DFT results

Task: estimate the DFT (r2SCAN) result for Cr4O2SeS [Pm].
Answer: frequency of the highest phonon mode 583 1/cm and highest long-wavelength LO phonon frequency ω_LO 583 1/cm

Q: What does r2SCAN+U give for Li2VF6 [P42/mnm, No. 136]?
A: The frequency of the highest phonon mode is 709 1/cm, the highest long-wavelength LO phonon frequency ω_LO is 709 1/cm, the ⟨ω_ph⟩ is 320 1/cm, the Debye temperature Θ_D based on the mean phonon frequency ⟨ω⟩ is 614 K, the maximum phonon gap width Δω_max is 38 1/cm and the zero-point energy correction is 59.6 meV per atom.

Q: What does r2SCAN+U give for Mg2Co3O8 [P63mc, No. 186]?
A: The frequency of the highest phonon mode is 758 1/cm, the ⟨ω_ph⟩ is 446 1/cm, the Debye temperature Θ_D based on the mean phonon frequency ⟨ω⟩ is 856 K, the maximum phonon gap width Δω_max is 0 1/cm, the zero-point energy correction is 83.0 meV per atom and the mass-specific isochoric heat capacity at 298 K is 0.624 J/(g K).

Task: estimate the DFT (r2SCAN) result for MnSc2HfS6 [R3, No. 146].
Answer: frequency of the highest phonon mode 383 1/cm, highest long-wavelength LO phonon frequency ω_LO 376 1/cm, ⟨ω_ph⟩ 206 1/cm, Debye temperature Θ_D based on the mean phonon frequency ⟨ω⟩ 396 K, maximum phonon gap width Δω_max 0 1/cm and zero-point energy correction 38.4 meV per atom

Q: What does DFT (r2SCAN) give for BaIn4 [I4/mmm, No. 139]?
A: The frequency of the highest phonon mode is 170 1/cm, the ⟨ω_ph⟩ is 88 1/cm, the Debye temperature Θ_D based on the mean phonon frequency ⟨ω⟩ is 168 K, the maximum phonon gap width Δω_max is 24 1/cm, the zero-point energy correction is 16.3 meV per atom and the mass-specific isochoric heat capacity at 298 K is 0.205 J/(g K).

Q: What does DFT (r2SCAN) give for BaRu2Xe5F22 [Fmmm, No. 69]?
A: The frequency of the highest phonon mode is 689 1/cm and the highest long-wavelength LO phonon frequency ω_LO is 687 1/cm.

Q: What does r2SCAN+U give for NaMnCrF6 [P321, No. 150]?
A: The frequency of the highest phonon mode is 601 1/cm, the highest long-wavelength LO phonon frequency ω_LO is 601 1/cm, the ⟨ω_ph⟩ is 281 1/cm, the Debye temperature Θ_D based on the mean phonon frequency ⟨ω⟩ is 540 K, the maximum phonon gap width Δω_max is 30 1/cm and the zero-point energy correction is 52.3 meV per atom.

Q: What does DFT (r2SCAN) give for Ca2NbO3N [Cmc21, No. 36]?
A: The frequency of the highest phonon mode is 973 1/cm, the highest long-wavelength LO phonon frequency ω_LO is 973 1/cm, the ⟨ω_ph⟩ is 348 1/cm, the Debye temperature Θ_D based on the mean phonon frequency ⟨ω⟩ is 667 K, the maximum phonon gap width Δω_max is 31 1/cm and the zero-point energy correction is 64.6 meV per atom.

Task: estimate the DFT (r2SCAN) result for Mg5SeS4 [I4/mmm, No. 139].
Answer: frequency of the highest phonon mode 406 1/cm, highest long-wavelength LO phonon frequency ω_LO 406 1/cm, ⟨ω_ph⟩ 213 1/cm, Debye temperature Θ_D based on the mean phonon frequency ⟨ω⟩ 409 K, maximum phonon gap width Δω_max 0 1/cm and zero-point energy correction 39.6 meV per atom

Q: What does DFT (r2SCAN) give for Li4Ta3NbO12 [R3, No. 146]?
A: The frequency of the highest phonon mode is 911 1/cm, the ⟨ω_ph⟩ is 374 1/cm, the Debye temperature Θ_D based on the mean phonon frequency ⟨ω⟩ is 717 K, the maximum phonon gap width Δω_max is 167 1/cm, the zero-point energy correction is 69.5 meV per atom and the mass-specific isochoric heat capacity at 298 K is 0.440 J/(g K).

Task: estimate the DFT (r2SCAN) result for Sr2AgAuO4 [C2/m].
Answer: frequency of the highest phonon mode 618 1/cm, highest long-wavelength LO phonon frequency ω_LO 618 1/cm, ⟨ω_ph⟩ 255 1/cm, Debye temperature Θ_D based on the mean phonon frequency ⟨ω⟩ 489 K, maximum phonon gap width Δω_max 18 1/cm and zero-point energy correction 47.4 meV per atom

Q: What does r2SCAN+rVV10 give for Ba2TaAs3 [Cmcm, No. 63]?
A: The frequency of the highest phonon mode is 260 1/cm.

Task: estimate the DFT (r2SCAN) result for LaCuO2 [P63/mmc, No. 194].
Answer: frequency of the highest phonon mode 709 1/cm, ⟨ω_ph⟩ 269 1/cm, Debye temperature Θ_D based on the mean phonon frequency ⟨ω⟩ 515 K, maximum phonon gap width Δω_max 155 1/cm, zero-point energy correction 49.9 meV per atom and mass-specific isochoric heat capacity at 298 K 0.358 J/(g K)

Task: estimate the DFT (r2SCAN) result for LiEuP4O12 [C2/c, No. 15].
Answer: frequency of the highest phonon mode 1332 1/cm, highest long-wavelength LO phonon frequency ω_LO 1318 1/cm, ⟨ω_ph⟩ 524 1/cm, Debye temperature Θ_D based on the mean phonon frequency ⟨ω⟩ 1005 K, maximum phonon gap width Δω_max 108 1/cm and zero-point energy correction 97.4 meV per atom

Q: What does DFT (r2SCAN) give for Sc3GeS2 [Immm, No. 71]?
A: The frequency of the highest phonon mode is 296 1/cm, the ⟨ω_ph⟩ is 214 1/cm, the Debye temperature Θ_D based on the mean phonon frequency ⟨ω⟩ is 411 K, the maximum phonon gap width Δω_max is 0 1/cm, the zero-point energy correction is 39.8 meV per atom and the mass-specific isochoric heat capacity at 298 K is 0.501 J/(g K).

Task: estimate the DFT (r2SCAN) result for SrCaYBiO6 [P-1].
Answer: frequency of the highest phonon mode 668 1/cm, highest long-wavelength LO phonon frequency ω_LO 665 1/cm, ⟨ω_ph⟩ 293 1/cm, Debye temperature Θ_D based on the mean phonon frequency ⟨ω⟩ 562 K, maximum phonon gap width Δω_max 71 1/cm and zero-point energy correction 54.4 meV per atom

Q: What does r2SCAN+U give for Sr3CaMnO6 [R-3c, No. 167]?
A: The frequency of the highest phonon mode is 585 1/cm, the ⟨ω_ph⟩ is 305 1/cm, the Debye temperature Θ_D based on the mean phonon frequency ⟨ω⟩ is 584 K, the maximum phonon gap width Δω_max is 0 1/cm, the zero-point energy correction is 56.6 meV per atom and the mass-specific isochoric heat capacity at 298 K is 0.495 J/(g K).

Q: What does DFT (r2SCAN) give for AgCuGeSe3 [Cc, No. 9] (remark: may be too low, without LO-TO splitting)?
A: The frequency of the highest phonon mode is 289 1/cm.

Task: estimate the DFT (r2SCAN) result for FeGa3 [P42/mnm].
Answer: frequency of the highest phonon mode 380 1/cm, highest long-wavelength LO phonon frequency ω_LO 380 1/cm, ⟨ω_ph⟩ 187 1/cm, Debye temperature Θ_D based on the mean phonon frequency ⟨ω⟩ 359 K, maximum phonon gap width Δω_max 0 1/cm and zero-point energy correction 34.8 meV per atom
Experiment gives it a Debye temperature of 382 K (single crystal, calorimetric, T^3 term of heat capacity below 3 K).

Q: What does r2SCAN+rVV10 give for GeSbSe [Pnna]?
A: The frequency of the highest phonon mode is 304 1/cm, the ⟨ω_ph⟩ is 145 1/cm, the Debye temperature Θ_D based on the mean phonon frequency ⟨ω⟩ is 278 K, the maximum phonon gap width Δω_max is 28 1/cm, the zero-point energy correction is 27.0 meV per atom and the mass-specific isochoric heat capacity at 298 K is 0.260 J/(g K).

Q: What does DFT (r2SCAN) give for alpha-Gd2NCl3?
A: The frequency of the highest phonon mode is 607 1/cm, the ⟨ω_ph⟩ is 200 1/cm, the Debye temperature Θ_D based on the mean phonon frequency ⟨ω⟩ is 383 K, the maximum phonon gap width Δω_max is 99 1/cm, the zero-point energy correction is 37.1 meV per atom and the mass-specific isochoric heat capacity at 298 K is 0.311 J/(g K).

Q: What does r2SCAN+rVV10 give for SrAgBi [P63/mmc, No. 194] (remark: has imaginary modes; may be too low, without LO-TO splitting)?
A: The frequency of the highest phonon mode is 151 1/cm.

Task: estimate the DFT (r2SCAN) result for PbZrO3 [P21/c, No. 14].
Answer: frequency of the highest phonon mode 703 1/cm, ⟨ω_ph⟩ 286 1/cm, Debye temperature Θ_D based on the mean phonon frequency ⟨ω⟩ 549 K, maximum phonon gap width Δω_max 0 1/cm, zero-point energy correction 53.2 meV per atom and mass-specific isochoric heat capacity at 298 K 0.298 J/(g K)

Q: What does DFT (r2SCAN) give for MgTiTeO6 [P-31c]?
A: The frequency of the highest phonon mode is 760 1/cm, the highest long-wavelength LO phonon frequency ω_LO is 760 1/cm, the ⟨ω_ph⟩ is 406 1/cm, the Debye temperature Θ_D based on the mean phonon frequency ⟨ω⟩ is 780 K, the maximum phonon gap width Δω_max is 10 1/cm and the zero-point energy correction is 75.6 meV per atom.